Cr2 O6 Sr3 [#139] by r2SCAN+rVV10 -> largest atomic spin magnetic moment 2.412 μB
Ni2SiO4 (nickel orthosilicate) [#227], under biaxial strain of -1.6% in the (110) plane by r2SCAN -> largest atomic spin magnetic moment 1.679 μB, E_strain 5.908 meV atom⁻¹, ⟨σ∥⟩ (tension positive) -6.455 GPa [lab value: Ni2SiO4 (Pnma): ordered moment 2.08 μB (for Ni, the larger of two sites' moments, at 2 K, by neutron diffraction, on a powder)]
C2 N2 Ni1 S1 Se1 [#8], uniaxial strain ε = +1.5% along [010] by rVV10 -> largest atomic spin magnetic moment 1.305 μB, E_strain 0.407 meV atom⁻¹, σ_uniaxial (tensile > 0) 0.511 GPa
Eu1 I1 O4 Y2 [#123], at the lattice parameters of EuSb2O4I by LDA+U+SOC -> largest atomic spin magnetic moment 5.902 μB, maximum magnitude of the site-projected orbital moment 0.846 μB
Co1 Cr1 O3 [#148] by revPBE0 -> largest atomic spin magnetic moment 2.584 μB
As2 Mn3 O2 Sr2 [#119] by HISS -> largest atomic spin magnetic moment 4.471 μB [lab value: As2 Mn3 O2 Sr2 (I4/mmm): ordered moment 3.4 μB (for Mn in the Mn₂As₂ layers, at 4 K, by neutron diffraction)]
Sn2NiF6 [P-3] by LDA+U -> largest atomic spin magnetic moment 1.798 μB
Li2 Mn1 Se4 Sn1 [#82], under biaxial strain of +1.5% in the (001) plane by PBEsol+U+SOC -> largest atomic spin magnetic moment 4.569 μB, maximum magnitude of the site-projected orbital moment 0.006 μB
ordered Mg1.5Zn0.5CuO3 [#6] by r2SCAN+rVV10 (remark: doubtful) -> largest atomic spin magnetic moment 0.178 μB
SrCoF6 [R-3m], +2.25% uniaxial strain along [1-100] by MVS -> largest atomic spin magnetic moment 3.583 μB
F6 Ni1 Zr1 [#225] by PBEsol -> largest atomic spin magnetic moment 1.713 μB
MnGa2Se4 (manganese gallium selenide) [#82], under biaxial strain of -3.6% in the (001) plane by PBEsol+SOC -> largest atomic spin magnetic moment 4.212 μB, maximum magnitude of the site-projected orbital moment 0.014 μB [lab value: unstrained MnGa2Se4 (I-4): ordered moment 4.8 μB (for Mn, neutron powder diffraction at 4.2 and 3 K)]
Cr1 K3 Mo2 O6 [#12] by HSE06 (remark: not the ground state; doubtful: the cell isn't fully relaxed) -> largest atomic spin magnetic moment 2.614 μB
Cr1 F6 Ge1 In1 [#143], uniaxial strain ε = -1.5% along [11-20] by rVV10 -> largest atomic spin magnetic moment 2.471 μB, E_strain 0.465 meV atom⁻¹, σ_uniaxial (tensile > 0) -0.608 GPa
Ba2 O6 Ru1 Sr1 [#148] by HSE06 (remark: not the ground state) -> largest atomic spin magnetic moment 1.209 μB
Na2AuCoO4 [Pm] by r2SCANh -> largest atomic spin magnetic moment 1.707 μB
Au1 F6 Fe1 [#148], under biaxial strain of +1.6% in the (10-10) plane by HSE06 -> largest atomic spin magnetic moment 4.188 μB, E_strain 1.459 meV atom⁻¹, ⟨σ∥⟩ (tension positive) 1.042 GPa
Cd2 I6 Mn1 [#162] by LDA (VWN) -> largest atomic spin magnetic moment 4.353 μB
MnTiF6 (manganese hexafluorotitanate) [#2] by HSE06 -> largest atomic spin magnetic moment 4.430 μB
Mg3 Ni1 O4 [#221] by HSE06 -> largest atomic spin magnetic moment 1.684 μB
Cu2 Fe1 S4 Si1 [#121] by rMS-RPBEl (remark: not the ground state) -> largest atomic spin magnetic moment 3.302 μB [lab value: Cu2 Fe1 S4 Si1 (Pmn21): ordered moment 2.9 μB (for Fe, give or take 0.1, at 2 K, by neutron diffraction, on a powder)]
MoN2F4 [P-1], +1.6% uniaxial strain along [100], other dimensions held by HSE06 -> largest atomic spin magnetic moment 1.215 μB
Ag1 Cu1 F8 Sr2 [#69] by LDA -> largest atomic spin magnetic moment 0.645 μB
F6 Fe1 Li1 [#148], sheared by +3.6% between the [0001] and [11-20] axes by MS-PBEl -> largest atomic spin magnetic moment 2.307 μB
Ca1 F6 Mn1 [#148], uniaxial strain ε = -1.5% along [0001] by optB86b-vdW+U -> largest atomic spin magnetic moment 2.907 μB
MoWO4 [P4/mmm] by PBEsol+SOC (remark: doubtful: a missing or small moment may come from starting with too little spin, or none) -> largest atomic spin magnetic moment 0.021 μB
Cd2 Mn3 S1 Se4 [#160] by HSE06 (remark: not the ground state) -> largest atomic spin magnetic moment 4.597 μB
O (oxygen) [#136], pressure: 1.5 GPa by HSE06+D3 -> largest atomic spin magnetic moment 0.830 μB
BaIrF6 (barium hexafluoroiridate(IV)) [#166], under biaxial strain of +1.5% in the (11-20) plane by r2SCAN (remark: doubtful: the cells may be in different spin or electronic states, so their differences needn't come from the stated change) -> largest atomic spin magnetic moment 0.596 μB, E_strain -13.91 meV atom⁻¹, ⟨σ∥⟩ (tension positive) 0.937 GPa
Ba2 Ir1 O6 Zn1 [#225], +2% (001) biaxial strain, out-of-plane dimension fixed by HSE06 (remark: not the ground state) -> largest atomic spin magnetic moment 1.419 μB, E_strain 9.068 meV atom⁻¹, ⟨σ∥⟩ (tension positive) 5.156 GPa
F6 Ni1 Sn1 [#148], pressure: 10 GPa by LDA+U -> largest atomic spin magnetic moment 1.827 μB
Gd1 Pd1 Sb1 [#216] by HSE06 -> largest atomic spin magnetic moment 7.041 μB